- MgAl2O4 spinel in Fd-3m, atoms: as cut: G0W0@r2SCAN computed G₀W₀ gap 8.83 eV
- LaNi2Cu3 in P6/mmm: DFT (r2SCAN) heat of formation -0.20 eV per atom [lab value: formation enthalpy -107.5 kJ/mol (298 K)]
- zircon-type scandium vanadate in I41/amd, gap: HSE06: the Bethe-Salpeter equation (on r2SCAN's bands) BSE binding energy of the lowest singlet exciton 0.753 eV, energy offset ΔE of the lowest optically bright exciton from the lowest singlet state 338 meV, energy spacing from the lowest singlet exciton (S1) to the first nondark one 318 meV, E(S1) − E(T1) 355.6 meV
- La5AsS4 in C2/m: r2SCAN+rVV10 modulus of elasticity in shear 44 GPa, elastic modulus (E) 113 GPa
- HfPtSi in Pnma: DFT (r2SCAN) surface energy of the most stable facet and termination 1.86 J/m2, work function Φ for the most stable facet and termination 4.41 eV
- RbCd4As3 in R-3m: DFT (r2SCAN) atomic volume 27.3 Å3/atom [lab value: volume 26.70 Å³/atom (200 K, diffraction)]
- Pt4Cu3Al(114) in I4/mmm: DFT (r2SCAN) γ_surf 1.69 J/m2
- Co9Si4(110) in I4/mcm, slab: large: the study of adsorption in BEEF-vdW (on RPBE's structures) BEEF-vdW error estimate for E_ads(S) 0.18 eV
- Ga2Te3 (gallium(III) telluride) in Imm2, (100) facet: DFT (r2SCAN) γ_surf 0.29 J/m2
- SrTa2Sb2O9 in Fmm2: DFT (r2SCAN) r2SCAN-calculated ε_inf 4.83
- YCrTeO6 in P-31c: r2SCAN+U atomic volume 12.3 Å3/atom
- Mg2SeS in R-3m: DFT (r2SCAN) computed E_gap 2.63 eV
- BaB2S3O13 in Pnma: hybrid DFT (HSE06) computed E_gap 8.47 eV
- Mg2MnF6 in P-31m: r2SCAN+rVV10 D_calc 3.55 g/cc, formation energy with respect to competing phases 26 meV/atom, E_coh per atom 4.90 eV per atom
- Bi3Ga5O12 in Ia-3d, Al in an interstitial position: r2SCAN, against HSE06's band edges depth of the deepest CTL from the closest band edge 1.33 eV
- DyCuOSe in P4/nmm: hybrid DFT (HSE06) heat of formation -2.17 eV per atom